Calculated properties

Formula	Symmetry	Functional	Remark	Result	expt.
trigonal CaZn$_{2}$P$_{2}$	P$\bar{3}$m1	PBE+D3	-	volume 18 Å³/atom	volume 19.31 Å³/atom (diffraction)
TbVO4	I41/amd	vdW-DF2	4f levels left out	calculated least direct gap 2.73 eV	-